DFT results

- magnesium gallium nitride (Mg6Ga2N) (Fm-3m): hybrid DFT (HSE06) volume 17.8 Å³/atom
- scandium orthoaluminate (R3c): TASK hole mass (harmonic mean over directions) 1.212 m_e
- ZrTiFeAl3 intermetallic (R3m): AM05 net magnetic moment 0.23 μB/atom
- CuC2N2Se2 (P-1): DFT (PBEsol) theoretical band gap 0.27 eV
- Hf3STe5 (R3): r²SCAN+D3(BJ) density of states within about 0.4 eV of the Fermi level 0.160 states/eV per atom
- B2 nickel monoaluminide, +6.75% shear strain between [001] and [110]: DFT (r2SCAN) mean distance to the nearest neighbour 2.401 Å, shortest distance from Ni to its first shell of neighbours 2.401 Å, longest distance from Ni to its first shell of neighbours 2.558 Å
- CsCl-type PdCu: DFT-LDA density of states within about 0.4 eV of the Fermi level 1.109 states/eV per atom
- MgTiRhTl intermetallic (F-43m): DFT (r2SCAN) volume 17.0 Å³/atom
- Al4NAs2Sb (I-4): BEEF-vdW (remark: without LO-TO splitting) highest zone-center phonon frequency 533 cm-1
- Mg7Sn (P-6m2): SCAN volume 22.4 Å³/atom
- ordered AlAs0.75Sb0.25 (Pmm2), +1% biaxial strain in the (001) plane: DFT (PBEsol) (remark: without LO-TO splitting) highest zone-center phonon frequency 364 cm-1
- CsLiSO4 (F-43m), on the lattice of CsLiSeO4: DFT (r2SCAN) theoretical smallest direct gap 5.601 eV
- Hf2GeN4 (I-42d), +2.4% uniaxial strain along [001]: DFT (r2SCAN) lattice constant a 7.299 Å, lattice constant c 6.780 Å, density 8.931 g/cm³, mean distance to the nearest neighbour 1.918 Å, shortest distance from N to its first shell of neighbours 1.857 Å, longest distance from N to its first shell of neighbours 2.167 Å
- calcium lutetium sulfide (CaLuS2) (P6_3/mmc): PET-OMAD-S (machine-learned potential) elastic constant C44 47.15 GPa, Poisson's ratio (Hill average) 0.287, longitudinal speed of sound in a polycrystal 4.534 km/s, transverse speed of sound in a polycrystal 2.476 km/s, elastic Debye temperature 300.8 K
- ordered Hg0.75Zn0.25Te (Pm), -3.6% uniaxial strain along [100]: DFT (r2SCAN) (remark: doubtful: the gap is so narrow that the bands may be crossed or inverted) theoretical band gap 0.10 eV
- Ag3SO4F (P-43m): DFT (r2SCAN) theoretical smallest direct gap 2.274 eV
- indium selenide iodide (C2/m): r²SCAN+D3(BJ) volume 34.7 Å³/atom; vs measured: InSeI (I41/a): volume 36.45 Å³/atom (diffraction)
- lanthanum silver carbide (La2AgC) (R-3m), on the lattice of Y2AgC: mBEEF density of states within about 0.2 eV of the Fermi level 0.744 states/eV per atom, mean Fermi velocity 2.971 10⁵ m/s
- HfNb2RuN4 (P3m1): PET-OMat-S (machine-learned potential) volume 11.2 Å³/atom
- ordered Sn0.5Ge0.5O2 (P-42_1m): BLYP theoretical band gap 0.36 eV
- ordered InAl0.5Ga0.5BP3 (P1): SCAN+rVV10 theoretical band gap 0.84 eV
- radium strontium oxide (RaSrO2) (R-3m): DFT (r2SCAN) mean electronic relative permittivity 3.803, long-wavelength refractive index (mean over directions) 1.950, birefringence (extraordinary less ordinary index) -0.006
- platinum, +0.75% biaxial strain in the (111) plane: DFT (PBEsol) density of states within about 0.2 eV of the Fermi level 1.791 states/eV per atom, mean Fermi velocity 4.288 10⁵ m/s, Drude plasma energy (mean over directions) 8.885 eV, Drude plasma energy (in the basal plane) 8.794 eV, Drude plasma energy (along c) 9.064 eV, resistivity times mean free path, ρλ (mean over directions) 3.495 10⁻¹⁶ Ω m²; vs measured: unstrained Pt (Fm-3m): plasma energy 5.1 eV, plasma energy 5.15 eV (Drude fit by eye to infrared optical constants); unstrained Pt (fcc, Fm-3m): plasma energy 5.15 eV (optical)
- Zn3PCl3 (Pm): DFT (r2SCAN) lowest optical phonon at the zone centre (negative if imaginary) 54.23 cm⁻¹, mean electronic relative permittivity 3.998, long-wavelength refractive index (mean over directions) 2.000